crystal & symmetry & case & lab value & method & remark & result \\
\hline
LiScNiSi & F-43m, no. 216 & (001) in-plane biaxial strain of +2.4% & - & HSE & - & theoretical density 4.267 g/cm^3; mean nearest-neighbour distance 2.598 angstrom; distance from silicon to the closest atom in its first coordination shell 2.598 angstrom; d$_{max}$ from Si to its first coordination shell 2.598 angstrom; out-of-plane strain ε$_{⊥}$ for the (001) orientation -1.641 % \\
A15 Mo$_{3}$Ga & - & - & formation enthalpy -66.4 kJ/mol (powder, high-temperature direct synthesis calorimetry) & PET-OMAD-S (machine-learned potential) & - & formation enthalpy -0.19 eV per atom \\
Ti2O & Pnnm & - & - & optB86b-vdW & - & mean atomic volume 12.0 Å³/atom \\
CsPbSb & R3m, no. 160 & - & - & TASK & - & reciprocal of the direction-averaged inverse hole effective mass 0.434 mₑ \\
GeSi$_{5}$ & P3m1, no. 156 & (0001) in-plane biaxial strain of -2.25% & - & SCAN+rVV10 & - & mean atomic volume 19.5 Å³/atom \\
CdSnZn2Te4 & I-4 & +1.5% uniaxial strain along [001] & - & PET-OMat-S (machine-learned potential) & without LO-TO splitting & top zone-centre optical mode 159 cm⁻¹ \\
TiSnO4 & I-4m2 & - & - & PBE0 & - & highest Γ-point phonon frequency of the simulation cell 832.1 cm⁻¹; enthalpy of mixing ΔH$_{mix}$ from the I41/amd end members TiO$_{2}$ and SnO$_{2}$ 41.36 meV/atom \\
CsRbPb$_{2}$STe$_{2}$ & Cm, no. 8 & sheared by +3.6% between the [001] and [010] axes & - & r²SCAN & - & E$_{strained}$ − E$_{unstrained}$ 1.195 meV/atom; shear stress τ 0.243 GPa \\
1T-TaS$_{2}$ & P-3m1, no. 164 & (0001) in-plane biaxial strain of +1.2% & - & rVV10 & - & frequency of the lowest Γ-point optical mode (negative values denote imaginary frequencies) 196.7 cm⁻¹ \\
paraguanajuatite (Bi$_{2}$Se$_{3}$) & - & uniaxial strain ε = -1.5% along [0001] & unstrained Bi2Se3 (tetradymite, R-3m): band gap 0.27 eV (298 K) & rVV10 & doubtful: the gap is so narrow that the bands may be crossed or inverted & calculated bandgap 0.06 eV \\
Ge$_{3}$Pb$_{5}$ & P-43m, no. 215 & - & - & GGA-PBEsol & - & electronic DOS in a window of about ±0.2 eV centered on the Fermi energy 0.219 states/eV per atom \\
Pb$_{2}$Sn$_{2}$HgS$_{5}$ & Cm, no. 8 & - & - & TASK & doubtful & reciprocal of the direction-averaged inverse hole effective mass 0.462 mₑ \\
eta-AuSn$_{4}$ & Ccce, no. 68 & (010) in-plane biaxial strain of +0.8% & - & r2SCAN-L & - & electronic DOS in a window of about ±0.2 eV centered on the Fermi energy 0.444 states/eV per atom \\
H$_{2}$SO$_{4}$ & C2/c, no. 15 & at a pressure of 3 GPa & - & HSE06+D3(BJ) & - & calculated direct gap E$_{g}$,dir 9.186 eV \\
CuGeAsTe & R3m & - & - & PET-OMAD-S (machine-learned potential) & - & formation enthalpy 0.00 eV per atom \\
InCdSb & P6$_{3}$mc, no. 186 & - & - & GGA-PBEsol & - & mean atomic volume 26.8 Å³/atom \\
ordered PbGe$_{0.5}$Si$_{3.5}$ & R3m, no. 160 & in the unit cell of Sn$_{2}$GeSi$_{7}$ & - & SOGGA & - & electronic DOS in a window of about ±0.2 eV centered on the Fermi energy 0.127 states/eV per atom \\
Cs$_{2}$KInBr$_{2}$Cl$_{2}$ & P2/m, no. 10 & - & - & PET-OMAD-S (machine-learned potential) & - & θ$_{D}$ from elastic constants 136.6 K \\
Y$_{2}$TiIn$_{2}$ & Immm, no. 71 & - & - & AM05 & doubtful: it includes the strain energy of another functional's geometry & formation enthalpy -0.26 eV per atom \\
Si$_{3}$Ge$_{2}$Sn & I-4m2, no. 119 & at a pressure of 1 GPa & - & TM & doubtful: the cell isn't fully relaxed & mean atomic volume 22.4 Å³/atom \\
RuCoNiAl$_{3}$ & P4mm, no. 99 & - & - & GGA-PBEsol & - & frequency of the lowest Γ-point optical mode (negative values denote imaginary frequencies) 140.1 cm⁻¹ \\
SrCaMgS$_{3}$ & C2/c, no. 15 & in the unit cell of SrCaMgSe$_{3}$ & - & GW (G0W0@r2SCAN) & - & calculated bandgap 4.06 eV \\
BeZn$_{2}$S$_{2}$Se & I-4m2, no. 119 & - & - & GGA-PBEsol & - & static dielectric constant κ 9.1 \\
LiZrRhPb & F-43m & - & - & GGA-PBEsol & - & bulk modulus B 127 GPa \\
Zr$_{4}$PtCu & I422, no. 97 & - & - & HSE & - & electronic DOS in a window of about ±0.2 eV centered on the Fermi energy 0.775 states/eV per atom \\
CaYPt2 & Amm2 & - & - & BLYP & - & formation enthalpy -1.33 eV per atom \\
Nb5In & P4/mmm & +2.4% biaxial strain in the (001) plane & - & r²SCAN & - & mean atomic volume 19.1 Å³/atom \\
SrThBr$_{6}$ & R-3, no. 148 & - & - & PET-MAD-S 1.6 (machine-learned potential) & - & modulus of rigidity (Hill average) 8.22 GPa; E$_{VRH}$ 19.96 GPa; C$_{11}$ 19.89 GPa; C$_{12}$ 4.54 GPa; C$_{13}$ 8.27 GPa; C$_{33}$ 24.84 GPa \\
Mg$_{2}$Cu$_{3}$Bi & R-3m, no. 166 & - & - & MACE-MPA-0 (machine-learned potential) & - & formation enthalpy 0.00 eV per atom \\
Ti2WSi6 & C222 & - & - & SCAN+rVV10 & - & electronic DOS in a window of about ±0.2 eV centered on the Fermi energy 0.263 states/eV per atom \\
Hf2VC & P63/mmc & - & - & GGA-PBEsol & - & formation enthalpy -0.25 eV per atom \\
ZnSnBi2 & I-42d & +0.75% uniaxial strain along [001] & - & r²SCAN & - & frequency of the lowest Γ-point optical mode (negative values denote imaginary frequencies) 30.99 cm⁻¹ \\